r2SCAN predicts that h-MgO [P63/mmc, hexagonal] has a mean atomic volume of 10.9 A^3/atom. Measurements on MgO (Fm-3m) find a volume of 9.31 Å³/atom (296 K, diffraction).
r2SCAN+SOC predicts that NbV2Zr3N6 [P3m1, trigonal] (remark: doubtful: it includes the strain energy of another functional's geometry) has a heat of formation of -1.48 eV atom⁻¹.
r2SCAN+D3(BJ)-ATM gives V2Nb [Fd-3m, cubic] a mean atomic volume of 14.9 A^3/atom.
CHGNet 0.3.0 (machine-learned potential) gives double perovskite TaLa2NaO6 (+2.25% shear strain between [010] and [100]) a strain energy of 0.838 meV/atom and a shear stress of 0.828 GPa.
r2SCAN predicts that Ga2Ir [Fm-3m, cubic] has an e-ph coupling constant of 0.753 and a 300 K electron mean free path of 7.199 nm.
PBEsol gives Hf2ZrN2 [C2/m] a mean atomic volume of 13.8 A^3/atom.
HSE06 predicts that Fe2NiPb [F-43m] has a heat of formation of 0.19 eV atom⁻¹.
PBEsol gives MoZrTa2P4 [Pmm2, orthorhombic] (remark: without LO-TO splitting) an ω_max(Γ) of 387 cm-1.
rev-vdW-DF2 predicts that NbTiSi2 [Immm, orthorhombic] has a mean atomic volume of 15.3 A^3/atom.
PET-OMAD-S (machine-learned potential) gives WV2 [Fd-3m] a heat of formation of -0.04 eV atom⁻¹.
r2SCAN+D4 gives K2AuCuS2 [C2/m] (remark: doubtful) a mh* (harmonic average over directions) of 0.436 m_0.
SevenNet-l3i5 (machine-learned potential) predicts that ordered AgAl0.5Ga0.5S2 [I-4, tetragonal] has an arithmetic mean of the Voigt and Reuss shear moduli of 17.85 GPa, a VRH-averaged elastic modulus E of 48.91 GPa, a highest Γ-point phonon frequency of the simulation cell of 407.2 cm-1, a ΔE_mix vs. I-42d AgGaS2 and I-42d AgAlS2 of 0.810 meV/atom, a Poisson's ratio (Hill) of 0.370 and a speed of sound (longitudinal, polycrystalline) of 4.552 km s⁻¹.